Calculated properties

| Formula | Symmetry | System | Functional | Remark | Result | experimental value |
|---|---|---|---|---|---|---|
| Sr2La2O5 | Cmce | - | DFT-HSE06 | - | calculated smallest direct band-gap energy E$_g$,dir 4.95 eV; calculated energy gap including spin-orbit interaction 4.91 eV | - |
| tetragonal Ga$_2$GeMgN$_4$ | No. 121 | - | DFT-HSE06 | - | calculated smallest direct band-gap energy E$_g$,dir 3.45 eV; crystallographic density D$_x$ 5.27 g cm⁻³; energy relative to the most stable decomposition products 26 meV per atom | - |
| tetragonal NaInTe$_2$ (sodium indium telluride) | No. 140 | - | DFT-HSE06 | - | calculated smallest direct band-gap energy E$_g$,dir 1.53 eV | - |
| monoclinic MgCr$_2$Se$_4$ (magnesium chromium selenide) | No. 12 | - | DFT-HSE06 | - | calculated smallest direct band-gap energy E$_g$,dir 1.59 eV; calculated energy gap including spin-orbit interaction 0.99 eV | - |
| tetragonal CaSeO$_4$ (calcium selenate) | No. 88 | - | HSE06+D3 | - | calculated smallest direct band-gap energy E$_g$,dir 6.08 eV; calculated energy gap including spin-orbit interaction 6.03 eV; crystallographic density D$_x$ 4.19 g cm⁻³; energy relative to the most stable decomposition products -113 meV per atom | density = 3.93 g/cm³ (tetragonal) |
| monoclinic AcSe$_3$Si | No. 14 | - | DFT-HSE06 | - | calculated smallest direct band-gap energy E$_g$,dir 3.42 eV | - |
| trigonal Cr$_2$UO$_6$ (chromium uranium oxide) | No. 162 | - | DFT-HSE06 | - | calculated smallest direct band-gap energy E$_g$,dir 2.75 eV | - |
| tetragonal Cu$_2$HgS$_4$Si | No. 121 | - | DFT-HSE06 | - | calculated smallest direct band-gap energy E$_g$,dir 1.57 eV; calculated energy gap including spin-orbit interaction 1.55 eV | - |
| triclinic BrIPdTe | No. 2 | - | DFT-HSE06 | - | calculated smallest direct band-gap energy E$_g$,dir 0.95 eV | - |
| orthorhombic Mg$_2$SSe$_2$Zn | No. 36 | - | DFT-HSE06 | - | calculated smallest direct band-gap energy E$_g$,dir 3.54 eV | - |
| hexagonal KSnAs (potassium tin arsenide) | No. 186 | - | HSE06+D3 | - | calculated smallest direct band-gap energy E$_g$,dir 1.17 eV; calculated energy gap including spin-orbit interaction 1.12 eV; crystallographic density D$_x$ 4.35 g cm⁻³; energy relative to the most stable decomposition products -30 meV per atom | band gap = 0.65 eV (powder, diffuse reflectance) |
| HoBi(AsO4)2 | I-4m2 | - | DFT-HSE06 | 4f levels left out | calculated smallest direct band-gap energy E$_g$,dir 4.79 eV; calculated energy gap including spin-orbit interaction 4.33 eV | - |
| tetragonal HgZn$_3$Te$_4$ (mercury zinc telluride) | No. 121 | - | DFT-HSE06 | - | calculated smallest direct band-gap energy E$_g$,dir 1.55 eV | - |
| cubic K$_3$AsS$_3$ (potassium thioarsenite) | No. 198 | - | DFT-HSE06 | - | calculated smallest direct band-gap energy E$_g$,dir 3.62 eV; calculated energy gap including spin-orbit interaction 3.57 eV; crystallographic density D$_x$ 2.26 g cm⁻³; energy relative to the most stable decomposition products -55 meV per atom | - |
| rhombohedral SSb$_2$Se$_2$ | No. 166 | no spin | HSE06+D3 | - | calculated smallest direct band-gap energy E$_g$,dir 0.11 eV; crystallographic density D$_x$ 5.81 g cm⁻³ | SSb2Se2 (alloy, Pnma): band gap = 1.25 eV (nanostructure, optical absorption) |
| KCrO3F | P1 | - | HSE06+D3 | - | calculated smallest direct band-gap energy E$_g$,dir 4.45 eV; crystallographic density D$_x$ 2.75 g cm⁻³; energy relative to the most stable decomposition products 96 meV per atom | KCrO3F (tetragonal, I41/a): density = 2.66 g/cm³ (single crystal) |